DFT results

- monoclinic SnCl₂ (space group C2/m, #12), ε_biax = +2.4% in the (100) plane, all other strains zero: LAK calculated smallest valence-to-conduction band gap at the same k-point 3.016 eV [experiment: unstrained SnCl2 (Pnma): band gap = 3.9 eV (300 K, diffuse reflectance)]